Computed values

At the DFT (LDA) level, antifluorite Li₂O (311) (slab thickness = 5.5 Å) shows an ionization potential of 4.0 eV. According to HSE06+D3(BJ), a nanosheet of ZrS₂Br₂ [P1̄] (2-layer-thick film) has an ionization potential of 6.7 eV. According to DFT (r2SCAN), Cs₂RbScF₆ (110) [Fm3̄m] (slab thickness = 6.6 Å) has an ionization potential of 7.3 eV. At the DFT (LDA) level, a nanosheet of MgBrAt [C2/m] (1 ML) shows an ionization potential of 6.3 eV. At the DFT (LDA) level, post-perovskite CaSnO₃ (110) (slab thickness = 12.0 Å) shows an ionization potential of 5.9 eV. In experiments on CaSnO3 (Pnma), the ionisation energy is 8.207 eV (film, 17 nm, in situ UPS). At the DFT (r2SCAN) level, LiYF₄ (001) [I4₁/a] (slab thickness = 8.0 Å) shows an ionization potential of 9.2 eV. According to DFT (LDA), the (11-20) surface of Mg2Zn3Se2Te3 [R3m] (4.3 Å film) has an ionization potential of 5.7 eV. According to HLE16, CdZnO₂ (010) [Pna2₁] (slab thickness = 6.9 Å) has an ionization potential of 7.2 eV.